We ran HSE06+D3 on Cd2SnS4 [I-42m] and found that its calculated direct band gap is 2.70 eV, its calculated band gap with SOC is 2.67 eV, its ρ_calc is 4.43 g/cc and its ΔE vs. competing phases is 50 meV per atom. When wolframite-type InVO4 [P2/c] is calculated with DFT-HSE06, the calculated direct band gap is 3.04 eV. When AgGaAl2P2S2 [Pmc21] is calculated with DFT-HSE06, the calculated direct band gap is 2.73 eV. We ran DFT-HSE06 on SmNbO4 [C2/c, no. 15] (remark: 4f levels left out) and found that its calculated direct band gap is 5.35 eV. In the lab, SmNbO4 (C2/c) shows a band gap of 4.95 eV (monoclinic fergusonite, powder, UV-vis diffuse reflectance).